rhombohedral ordered Na₀.₈Li₀.₂F in #166, -0.5% uniaxial strain along [0001]
functional: PBEsol
unit-cell parameter a: 3.200 Å
lattice parameter c: 39.21 Å
mass density: 2.777 g/cm³
mean nearest-neighbour (NN) spacing: 2.250 Å
shortest center-to-vertex distance in the Na coordination polyhedron: 2.294 Å
maximum first-shell bond length around sodium: 2.295 Å

monoclinic CoNiGeSi in #6, -1% biaxial strain in the (001) plane
functional: LDA
unit-cell parameter a: 5.142 Å
b: 3.172 Å
lattice parameter c: 11.65 Å
mass density: 7.633 g/cm³
mean nearest-neighbour (NN) spacing: 2.260 Å
shortest center-to-vertex distance in the Ni coordination polyhedron: 2.232 Å

monoclinic FeNbO₂S₂ in #6, at 8 GPa
functional: PBEsol
unit-cell parameter a: 5.004 Å
b: 3.114 Å
lattice parameter c: 4.973 Å
mass density: 5.248 g/cm³
mean nearest-neighbour (NN) spacing: 1.967 Å
mean Fe-site bond distance (CN = 6): 2.069 Å

orthorhombic CdCo₂As₂O₈ in #70
functional: PBE+U
unit-cell parameter a: 6.779 Å
b: 12.62 Å
lattice parameter c: 16.29 Å

Fe2Co2PdPtMnNi in R3m, at 6 GPa
functional: PBE
unit-cell parameter a: 2.667 Å
lattice parameter c: 49.00 Å
mass density: 10.64 g/cm³
mean nearest-neighbour (NN) spacing: 2.502 Å
shortest center-to-vertex distance in the Pd coordination polyhedron: 2.645 Å
maximum first-shell bond length around palladium: 2.684 Å

Ti4CdSnC2 in P-6m2, +1.2% biaxial strain in the (0001) plane
functional: LDA
unit-cell parameter a: 3.114 Å
lattice parameter c: 13.69 Å
mass density: 6.450 g/cm³
mean nearest-neighbour (NN) spacing: 2.313 Å
shortest center-to-vertex distance in the Sn coordination polyhedron: 2.906 Å
maximum first-shell bond length around tin: 3.114 Å

Ge3Si in P3m1
functional: PBE
unit-cell parameter a: 4.004 Å
lattice parameter c: 13.14 Å
mass density: 4.480 g/cm³
mean nearest-neighbour (NN) spacing: 2.444 Å
shortest center-to-vertex distance in the Ge coordination polyhedron: 2.414 Å
maximum first-shell bond length around germanium: 2.499 Å

orthorhombic Pt₃Zn₃AlSn in #38, at 6 GPa
functional: PBE
unit-cell parameter a: 4.172 Å
b: 7.210 Å
lattice parameter c: 8.156 Å
mass density: 12.55 g/cm³
mean nearest-neighbour (NN) spacing: 2.598 Å
shortest center-to-vertex distance in the Pt coordination polyhedron: 2.526 Å

α-cristobalite SiO2 in P41212
functional: PBE
unit-cell parameter a: 5.084 Å
lattice parameter c: 7.102 Å
mass density: 2.174 g/cm³
mean nearest-neighbour (NN) spacing: 1.625 Å
experimental value: a = 4.969, c = 6.926 Å (α-cristobalite, 303 K), density 2.3 g/cm³ (cristobalite, listed as specific gravity)

monoclinic GaAlO₃ in #8, +4.5% uniaxial strain along [100]
functional: PBE
unit-cell parameter a: 12.73 Å
b: 2.975 Å
lattice parameter c: 5.721 Å
mass density: 4.568 g/cm³
mean nearest-neighbour (NN) spacing: 1.848 Å
shortest center-to-vertex distance in the Al coordination polyhedron: 1.789 Å

TiO₂-B, +3% biaxial strain in the (001) plane
functional: LDA
unit-cell parameter a: 12.44 Å
b: 3.816 Å
lattice parameter c: 6.362 Å
mass density: 3.683 g/cm³
mean nearest-neighbour (NN) spacing: 1.861 Å
shortest center-to-vertex distance in the Ti coordination polyhedron: 1.757 Å
experimental value: TiO2 (C2/m): a = 12.197, b = 3.754, c = 6.535 Å (on the paper's own axes); unstrained TiO2 (TiO2(B), monoclinic, C2/m): density 3.73 g/cm³

tetragonal CoNiSi₄ in #123, +1% biaxial strain in the (001) plane
functional: PBEsol
unit-cell parameter a: 3.808 Å
lattice parameter c: 5.275 Å
mass density: 4.991 g/cm³
mean nearest-neighbour (NN) spacing: 2.309 Å
shortest center-to-vertex distance in the Co coordination polyhedron: 2.305 Å
maximum first-shell bond length around cobalt: 2.305 Å